PBEsol run on rocksalt germanium monosulfide finished: atomic volume = 18.9 A^3/atom; vs lab value: GeS (Pnma): volume 20.48 Å³/atom (diffraction)
PBE run on Mn5Pd15B in P4mm finished: ΔH_f = -0.23 eV/atom
LDA run on Mg2ZnO3 in P-3m1, +2.4% biaxial strain in the (0001) plane, other dimensions held finished: static dielectric constant κ = 16.0
PBEsol run on Ti2BaSb2S in P4/mmm, No. 123, +1.6% uniaxial strain along [001] finished: lattice constant a = 4.660 angstrom, c lattice constant = 6.598 angstrom, theoretical density = 5.895 g cm⁻³, mean nearest-neighbor separation = 2.681 angstrom, shortest Ti–neighbor distance in the first coordination shell = 2.330 angstrom, distance from Ti to its farthest first-shell neighbor = 2.330 angstrom
HSEsol run on CrPCl, sheet (remark: doubtful) finished: ionization potential = 6.99 eV
PBE run on Ni6ZrHf in P-6m2, No. 187, +3% uniaxial strain along [11-20] (remark: doubtful) finished: stress along the uniaxial loading direction (positive for tension) = 5.574 GPa
r2SCAN run on ZnSiPBi in R3m, No. 160 (remark: doubtful: the k-mesh, or the interpolation on it, may be too coarse) finished: Fermi-level density of states = 0.631 states/eV per atom, average v_F = 5.171 10⁵ m/s
PBEsol+D3(BJ)-ATM run on Ti2CSe2 in I4/mmm, No. 139, at 6 GPa (remark: doubtful) finished: DOS near E_F (about ±0.2 eV) = 0.381 states/eV per atom
PBE run on SnHfO4 in Cmmm, No. 65, -0.5% uniaxial strain along [010] (remark: without LO-TO splitting) finished: highest optical phonon frequency at Γ = 744 1/cm
LDA run on PtW3 in Pm-3m, No. 221 finished: bulk modulus = 347 GPa
r2SCAN run on Ga2AlPAs2 in Imm2 finished: atomic volume = 21.9 A^3/atom
PBEsol run on Zr3HfO8 in I-42m, No. 121 finished: effective mass of electrons = 0.80 mₑ
PET-OMat-S (machine-learned potential) run on tetrasodium orthosilicate (Na4SiO4) in P-1, No. 2, -2% uniaxial strain along [010] finished: atomic volume = 13.1 A^3/atom; vs lab value: unstrained Na4SiO4 (P-1): volume 12.71 Å³/atom (diffraction)
GW (G0W0@PBE) run on w-BN in P63mc, -2.4% biaxial strain in the (0001) plane finished: calculated direct gap E_g,dir = 9.989 eV; vs lab value: BN (hexagonal (layered), P63/mmc): smallest direct gap 6.42 eV (film, 300 K, photocurrent excitation spectroscopy)
WC run on Ta in Im-3m finished: DOS near E_F (about ±0.2 eV) = 1.320 states/eV per atom, average v_F = 6.062 10⁵ m/s
r2SCAN run on NiAs-type barium monoxide in P63/mmc, No. 194, +1% biaxial strain in the (0001) plane finished: atomic volume = 20.9 A^3/atom
GFN1-xTB (tight binding) run on Bi3AsSeTe5 in Cm, No. 8 finished: atomic volume = 27.9 A^3/atom
PET-OMat-S (machine-learned potential) run on VZr2Sc in Pmm2, No. 25 finished: G_VRH = 20.57 GPa, VRH Young's modulus = 56.06 GPa, isotropic Poisson ratio (VRH) = 0.363, longitudinal sound velocity v_l (polycrystalline) = 4.188 km/s, polycrystalline transverse sound velocity = 1.944 km/s, elastic Debye temperature θ_D = 235.4 K
r2SCAN run on Al4PtCuCo2 in P1, No. 1, -0.8% uniaxial strain along [001] finished: DOS near E_F (about ±0.2 eV) = 0.647 states/eV per atom, strain energy = 0.530 meV per atom, stress along the uniaxial loading direction (positive for tension) = -1.665 GPa
PBE run on indium monosulfide (InS) in P63/mmc, No. 194 finished: DOS near E_F (about ±0.2 eV) = 0.338 states/eV per atom
PBE run on Ni3Co3Fe2 in Pmmm, No. 47, +1.5% biaxial strain in the (001) plane finished: net spin moment = 1.53 μ_B/atom
PBE run on ScYTi2O6 in P3m1, No. 156, at 6 GPa finished: atomic volume = 11.0 A^3/atom
PBE run on Ni2TiHfSi4 in Pm, No. 6, -2% uniaxial strain along [100] finished: distance from Hf to its farthest first-shell neighbor = 3.007 angstrom, average transverse strain = 0.761 %
HSE06@PBE run on Al2GaSb3 in Imm2, No. 44 finished: calculated band gap E_g = 1.26 eV